RbCaVCl6 (space group P312)
functional: HSE06
remark: doubtful
computed maximum bandgap in the neighbourhood of the Fermi energy: 2.843 eV

pyrite-type MgO2
functional: HSE06
computed maximum bandgap in the neighbourhood of the Fermi energy: 6.351 eV
computed energy gap between occupied and unoccupied states: 6.351 eV
experiment: MgO2 (Pa-3): optical gap 4.41 eV (nanostructure, UV-Vis absorption)

SrS2O6, Cl substituting for S in a sheet, 12.5% Cl
functional: HSE06
computed maximum bandgap in the neighbourhood of the Fermi energy: 2.631 eV
computed energy gap between occupied and unoccupied states: 2.631 eV
total magnetic moment per cell: 1 μB
largest local magnetic moment (spin contribution): 0.139 μB

purpurite (MnPO4)
functional: HSE06
remark: not the ground state; doubtful
computed maximum bandgap in the neighbourhood of the Fermi energy: 1.993 eV

TlBr (space group P6_3/mmc), Zn-for-Tl substitution, sublattice concentration 1/18
functional: TPSSh
computed maximum bandgap in the neighbourhood of the Fermi energy: 1.377 eV
computed energy gap between occupied and unoccupied states: 0.919 eV
total magnetic moment per cell: 1 μB
largest local magnetic moment (spin contribution): 0.193 μB
experiment: undoped TlBr (cubic, Pm-3m): band gap 2.64 eV (4.2 K)

K2SiH6 (space group Fm-3m), neutral vacant Si site, cell size N_atoms = 36
functional: B1WC
computed maximum bandgap in the neighbourhood of the Fermi energy: 3.032 eV
computed energy gap between occupied and unoccupied states: 3.032 eV

Sr7H12Br2 (space group P-6), neutral vacant Br site (15-fold site), cell size N_atoms = 63
functional: r2SCAN
computed maximum bandgap in the neighbourhood of the Fermi energy: 2.315 eV
computed energy gap between occupied and unoccupied states: 0.889 eV

Ge7Si5 (space group Pm)
functional: HSE06
computed maximum bandgap in the neighbourhood of the Fermi energy: 1.092 eV
computed energy gap between occupied and unoccupied states: 1.092 eV

ordered In0.625Al0.375Sb (space group Amm2), As-for-Sb substitution (site 4 of 6), sublattice concentration 1/16
functional: B3PW91
computed maximum bandgap in the neighbourhood of the Fermi energy: 1.125 eV
computed energy gap between occupied and unoccupied states: 1.125 eV

NaSe (space group P6_3/mmc), As-for-Se substitution, sublattice concentration 1/16
functional: HSE06
computed maximum bandgap in the neighbourhood of the Fermi energy: 0.445 eV
computed energy gap between occupied and unoccupied states: 0.000 eV
total magnetic moment per cell: 1 μB
largest local magnetic moment (spin contribution): 0.312 μB

GaAl5As3Sb3 (space group Pmm2), Te-for-Sb substitution (site 3 of 3), sublattice concentration 1/6
functional: PBEsol
computed maximum bandgap in the neighbourhood of the Fermi energy: 0.776 eV
computed energy gap between occupied and unoccupied states: 0.000 eV

InAlGa6Sb8 (space group Fmm2), pair in the far arrangement
functional: TPSSh
computed maximum bandgap in the neighbourhood of the Fermi energy: 0.656 eV
computed energy gap between occupied and unoccupied states: 0.656 eV

ScBiO4 (space group Cmmm), Y-for-Sc substitution, sublattice concentration 1/4
functional: HSE06
remark: doubtful
computed maximum bandgap in the neighbourhood of the Fermi energy: 1.888 eV

WSTe (space group Cm)
functional: r2SCAN
computed maximum bandgap in the neighbourhood of the Fermi energy: 0.587 eV
computed energy gap between occupied and unoccupied states: 0.587 eV

YTlSeTe (space group P-6m2), neutral Se self-interstitial, cell size N_atoms = 32
functional: evGW0@r2SCAN
computed maximum bandgap in the neighbourhood of the Fermi energy: 1.359 eV
computed energy gap between occupied and unoccupied states: 1.359 eV

MgBi4O8 (space group P1), As-for-Bi substitution (site 3 of 4), sublattice concentration 1/8
functional: r2SCAN+D3(BJ)-ATM
computed maximum bandgap in the neighbourhood of the Fermi energy: 1.474 eV
computed energy gap between occupied and unoccupied states: 1.164 eV